First-principles data

Crystal, Space group, System, measured, Theory, Computed smallest direct gap [eV]
Ag2O3, Fdd2, "+3% uniaxial strain along [001], other dimensions held", -, vdW-DF2, 0.258
ordered Hf0.25Zr0.75O2, C222, -, -, PBEsol+U, 3.993
3R-ScCuO2, -, -2.4% [0001] uniaxial strain, "unstrained ScCuO2 (3-layer polytype, R-3m): optical gap 3.88 eV (powder, UV-vis absorption spectra)", DFT-HSE06, 3.678
ordered In0.4Ga0.6P, I-4m2, lattice fixed to that of In2Ga3As5, "In0.4Ga0.6P (alloy, F-43m): optical gap 1.85 eV (continuous film 3-3.5 nm thick on GaP(111), ion-implanted and annealed, light absorption edge extrapolation)", DFT-r2SCAN, 0.787